Q: What does DFT-r2SCAN give for In2FeSc (Cmcm)?
A: The electric field gradient Vzz at In is 9.34 ×10²¹ V/m², the EFG asymmetry parameter η at the In site is 0.11, the In quadrupolar coupling constant CQ (absolute value) is 174 MHz and the highest NQR transition frequency for In is 29.0 MHz.

Task: estimate the DFT-r2SCAN result for Ir4Hf3Mg (R-3m).
Answer: N(EF) including spin-orbit coupling 0.65 per eV per atom and E_coh (SOC) 6.59 eV per atom

Task: estimate the r2SCAN+rVV10 result for Sb-121 Moessbauer spectrometry of BiCa2Ba2SbN (I4mm).
Answer: chemical isomer shift of antimony with respect to InSb 1.12 mm/s, antimony nuclear quadrupole coupling e²Qq -2.07 mm/s, electric field gradient Vzz at Sb 4.73 ×10²¹ V/m² and EFG asymmetry parameter η at the Sb site 0.00

Task: estimate the r2SCAN+U result for Ruddlesden–Popper Mn2LaSr2O7.
Answer: electronic DOS at the Fermi energy 0.066 per eV per atom

Q: What does DFT-r2SCAN give for RuPdBa2O6 (I4/m)?
A: The Ru quadrupolar coupling constant CQ (absolute value) is 53.5 MHz and the highest NQR transition frequency for Ru is 16.0 MHz.

Task: estimate the DFT-r2SCAN result for LaAlO3 (P-1).
Answer: B0 110 GPa
In experiments on LaAlO3 (R-3c), the bulk modulus is 190 GPa.

Q: What does DFT-r2SCAN give for ZnAu2PtBa6 (R3)?
A: The worst-axis resistivity scaling figure of merit ρ0 × λ is 55.1 ×10⁻¹⁶ Ω m².

Task: estimate the r2SCAN+rVV10 result for BiNa2K4P (P-6m2).
Answer: VB1–VB2 splitting 0.00 eV